Simulation summary

monoclinic Pb3BaF8 (Pm, no. 6) by PBE0 -> E_form -2.8 eV per atom
trigonal AgErTe2 (P3m1, no. 156) by DFT (r2SCAN) -> E_form -1.0 eV per atom
B8 magnesium monoxide by r2SCAN+U -> E_form -2.9 eV per atom; vs experiment: MgO (Fm-3m): formation enthalpy -601.7 kJ/mol (298 K, Kubaschewski thermochemical tables)
rhombohedral K2HfCl6 (potassium hexachlorohafnate(IV)) (R-3, no. 148) by DFT (r2SCAN) -> E_form -2.3 eV per atom; vs experiment: K2HfCl6 (Fm-3m): formation enthalpy -1957 kJ/mol, or -2.254 eV/atom (298 K)
tetragonal Ir2BaB2 (I4/mmm, no. 139) by DFT (r2SCAN) -> E_form -0.6 eV per atom
Cs4NaNi3O8 (Amm2) by DFT (r2SCAN) -> E_form -1.2 eV per atom
hexagonal CrScC2 (P63/mmc, no. 194), NM calculation by DFT (r2SCAN) -> E_form -0.4 eV per atom
trigonal Ga2Ru3Mo (P-3m1, no. 164) by DFT (r2SCAN) -> E_form -0.3 eV per atom